| Compound | Symmetry | Case | Theory | Result | measured |
|---|---|---|---|---|---|
| CdAlGaSe₄ | #5 | - | hybrid DFT (HSE06) | computed VBM–CBM gap 2.65 eV | - |
| IrPtAu₂ | #187 | (112̄0)-oriented surface, 6.9 Å film | DFT (r2SCAN) | WF 5.05 eV | - |
| GeO2 | P63/mmc | - | DFT (LDA) | volume per atom 20.4 Å³/atom | GeO2 (P42/mnm): volume 9.26 Å³/atom (diffraction) |
| NiAl₂ | #164 | (112̄0)-oriented surface, 4.2 Å film | DFT-PBEsol | WF 4.47 eV | - |
| molybdenum(IV) selenide | - | 2D sheet | DFT-PBE | CBM depth below vacuum 3.67 eV | - |
| WMoSe₂Te₂ | #156 | Va_Se⁰ defect (next to 3 Mo), 24-atom cell, from the pure elements | rev-vdW-DF2 | formation energy E_f 3.30 eV | - |
| BaCa₂S₃ | #164 | - | PET-OMat-S (machine-learned potential) | E_form -2.09 eV atom⁻¹ | - |
| Hf3S4Se2 | P3m1 | neutral Se-on-S antisite (site 3 of 4), 36-atom cell, from the pure elements | PET-OMat-S+D3(BJ) (machine-learned potential) | formation energy E_f 0.57 eV | - |